{"formula": "GeO3Sn", "sg": "#167", "xc": "DSH", "computed direct gap Eg,dir [eV]": 4.002}
{"formula": "VOs", "sg": "Pm-3m", "xc": "PBEsol", "remark": "doubtful", "DOS near EF (about ±0.2 eV) [states/eV per atom]": 1.337}
{"formula": "NaBeP (sodium beryllium phosphide)", "sg": "#129", "xc": "HSE06", "unit cell dimension a [Å]": 3.749, "unit-cell edge length c [Å]": 6.679, "volumetric mass density [g/cm3]": 2.228, "average nearest-neighbor distance [Å]": 2.460}
{"formula": "Ag2LaYSe4 (silver lanthanum yttrium selenide)", "sg": "#10", "xc": "r2SCAN0", "computed direct gap Eg,dir [eV]": 3.774}
{"formula": "FOSr", "sg": "#12", "xc": "r2SCAN+D3(BJ)", "ΔEf [eV atom⁻¹]": -3.21}
{"formula": "Pb4S2SeTe", "sg": "#119", "xc": "PET-OMAD-S (machine-learned potential)", "remark": "without LO-TO splitting", "maximum zone-center phonon frequency (no LO-TO splitting) [cm⁻¹]": 187}
{"formula": "3R-WS2", "sg": "R3m", "xc": "rVV10", "remark": "doubtful", "lattice thermal conductivity in the c direction at 300 K [W/(m·K)]": 3.419, "experiment": "WS2 (P63/mmc): thermal conductivity 2.9 W/(m K) (along c, 295 K, frequency-domain thermoreflectance)"}
{"formula": "In4Bi3Se (indium bismuth selenide)", "sg": "#121", "xc": "r2SCAN", "volumetric mass density [g/cm3]": 6.443, "average nearest-neighbor distance [Å]": 2.849, "unit cell dimension a [Å]": 6.726, "unit-cell edge length c [Å]": 13.28, "mean bond length at the Bi site for 4-fold coordination [Å]": 2.936}
{"formula": "ZrW", "sg": "Fd-3m", "xc": "PET-OMAD-S (machine-learned potential)", "ΔEf [eV atom⁻¹]": 0.13}
{"formula": "Pt-Cu-Al compound PtCuAl2", "sg": "#187", "xc": "r2SCAN", "ΔEf [eV atom⁻¹]": -0.46}
{"formula": "AsLaSSr", "sg": "#160", "case": "+5.4% [11-20]/[0001] shear strain", "xc": "r2SCAN+D3(BJ)-ATM", "remark": "without LO-TO splitting", "maximum zone-center phonon frequency (no LO-TO splitting) [cm⁻¹]": 224}
{"formula": "Rb2ZrF6 (rubidium zirconium fluoride)", "sg": "#225", "xc": "PET-MAD-S 1.6 (machine-learned potential)", "longitudinal wave velocity of the polycrystalline aggregate [km/s]": 2.525, "polycrystalline shear wave velocity [km/s]": 1.121, "ΘD (elastic) [K]": 141.4}